Calculated properties

ordered In0.5Al0.5P (No. 115); DFT (PBEsol); ρ: 3.718 g/cm³; average nearest-neighbor distance ⟨dNN⟩: 2.420 Å; cell parameter a: 4.007 Å; unit-cell parameter c: 5.667 Å; mean distance between the indium site and the 4 closest atoms: 2.528 Å
Ni (No. 139); DFT (PBEsol); V/N: 10.4 Å^3/atom [expt.: Ni (Fm-3m): volume = 10.94 Å³/atom (diffraction)]